DFT results

## Sn₃Zn₂Sr₃ [Cmcm]
DFT-r2SCAN results
volume per atom: 28.4 Å³ per atom

## SnTiZr [I4/mmm]
DFT-r2SCAN results
volume per atom: 21.1 Å³ per atom

## CuLaC [C2/m]
DFT-r2SCAN results
volume per atom: 18.9 Å³ per atom

## Ag₄MgSc [Cmmm]
DFT-r2SCAN results
volume per atom: 18.2 Å³ per atom

## Mo4Ru [C2/m]
DFT-r2SCAN results
volume per atom: 15.3 Å³ per atom

## RhPdP [F-43m]
DFT-r2SCAN results
volume per atom: 14.5 Å³ per atom

## Fr6Co2O5 [Cm]
r2SCAN+U+rVV10 results
volume per atom: 26.6 Å³ per atom

## C₄H₆N₄O₄ [P-1]
r2SCAN+rVV10 results
volume per atom: 8.5 Å³ per atom
lab value: volume = 8.92 Å³/atom (120 K, diffraction)

## Hf₂Ba₃S₇ [I4/mmm]
r2SCAN+rVV10 results
volume per atom: 26.1 Å³ per atom

## CaRb₂P₂O₆ [R-3m]
DFT-r2SCAN results
volume per atom: 15.6 Å³ per atom

## Ra2AgCl6 [P21/c]
r2SCAN+rVV10 results
volume per atom: 29.7 Å³ per atom

## CaLa5N6 [C2/m]
DFT-r2SCAN results
volume per atom: 18.1 Å³ per atom

## SmCsSe₂ [R-3m]
r2SCAN+rVV10 results
volume per atom: 33.2 Å³ per atom

## IrBi₂O₆ [P4₂/mnm]
DFT-r2SCAN results
volume per atom: 14.1 Å³ per atom

## ZnZr₂Si [Amm2]
DFT-r2SCAN results
volume per atom: 18.4 Å³ per atom

## Al₆PtY₂Ge₄ [R-3m]
DFT-r2SCAN results
volume per atom: 19.9 Å³ per atom